DFT results

PBEsol predicts that Fe4Ir4Mn4AlGa3 (P-43m) has a V/N of 12.9 Å³/atom.
r2SCAN predicts that monoclinic Ba4 Ca1 O6 Sr1 (C2/m) has a V/N of 19.3 Å³/atom.
PBEsol predicts that tetragonal Ir1 Pd8 (I4/mmm) has a V/N of 14.5 Å³/atom.
PET-OMAD-S (machine-learned potential) predicts that orthorhombic S1 Zr2 (Cmcm) has a V/N of 19.7 Å³/atom.
MS-PBEl predicts that MgHfSb (Fmmm) has a V/N of 22.9 Å³/atom.
HSE06 predicts that Zn2In2O5 (R3m) has a V/N of 12.9 Å³/atom.
MACE-MPA-0+D3(BJ) (machine-learned potential) predicts that BaTa2O6 (P-31m) has a V/N of 15.7 Å³/atom.
In the lab, Bi1 Br1 O2 Sr1 (Cmcm) shows a volume of 20.88 Å³/atom (diffraction). MACE-MPA-0 (machine-learned potential) predicts that monoclinic Bi1 Br1 O2 Sr1 (P21/m) has a V/N of 23.7 Å³/atom.
PET-MAD-S 1.6 (machine-learned potential) gives tetragonal Ir1 Mg1 Zn2 (I-4m2) a V/N of 14.4 Å³/atom.
TM predicts that triclinic As2 S2 Se2 Sr1 (P1) has a V/N of 26.8 Å³/atom.
PBEsol predicts that rhombohedral Bi2 Ca1 Li2 Na2 (R-3m) has a V/N of 26.1 Å³/atom.
HSE06 gives LaYO2Te (I4mm) a V/N of 20.7 Å³/atom.
r2SCAN gives tetragonal Al4 Co3 Ni3 Ta2 (I4/mmm) a V/N of 12.3 Å³/atom.
PBEsol predicts that InGa3PSb3 (P1) (remark: doubtful: it relaxed to a cell whose proportions differ from the given one's by over 8%) has a V/N of 27.7 Å³/atom.
PBEsol gives monoclinic Al2 Ga3 N2 P1 Sb2 (Cm) a V/N of 18.4 Å³/atom.
As measured, SrO (Fm-3m) has a volume of 17.19 Å³/atom (298 K, diffraction). MACE-MPA-0 (machine-learned potential) gives tetragonal strontium oxide (P42/mnm) a V/N of 23.8 Å³/atom.
r2SCAN+D3(BJ) predicts that rhombohedral sodium hexachlorozirconate (R-3) has a V/N of 25.6 Å³/atom.
PBEsol gives triclinic Ca2 Mo1 N3 (P-1) a V/N of 14.7 Å³/atom.
PBEsol gives hexagonal Cr6 Ge6 Sc1 (P6/mmm) a V/N of 13.6 Å³/atom.
r2SCAN predicts that monoclinic Mg1 O1 Sn2 Sr5 (Cm) has a V/N of 30.4 Å³/atom.
vdW-DF-C09 predicts that triclinic Hf1 Se4 Sn1 (P-1) has a V/N of 25.3 Å³/atom.
r2SCAN+D3(BJ) gives Sc2CF2 (P-3m1) a V/N of 12.2 Å³/atom.
r2SCAN predicts that tetragonal Ag1 Pd1 Si2 Sr1 (I-4m2) has a V/N of 19.2 Å³/atom.
HSE06 gives RbNbCl6 (R-3m) a V/N of 31.6 Å³/atom.
Measurements on Eu1 Tl3 (Pm-3m) find a volume of 26.26 Å³/atom (diffraction). r2SCAN gives cubic Eu1 Tl3 (Pm-3m) a V/N of 28.4 Å³/atom.
r2SCAN gives tetragonal Co1 Fe2 Ni4 (I4/mmm) a V/N of 10.9 Å³/atom.
PBEsol predicts that cubic In4 La3 Rh1 (Im-3m) has a V/N of 26.5 Å³/atom.
HSE06 predicts that rhombohedral K5 Li1 Sb2 (R-3m) has a V/N of 38.2 Å³/atom.
r2SCAN gives Sr3Pd3GaSn2 (Amm2) a V/N of 23.8 Å³/atom.
r2SCAN predicts that NbV3Cu8 (C2/m) has a V/N of 12.4 Å³/atom.
PBEsol gives tetragonal Al3 Mo8 Ni1 Rh4 (I4/mmm) a V/N of 14.4 Å³/atom.
PBEsol gives tetragonal I1 Nd1 O4 Sb2 (P4/mmm) a V/N of 17.3 Å³/atom.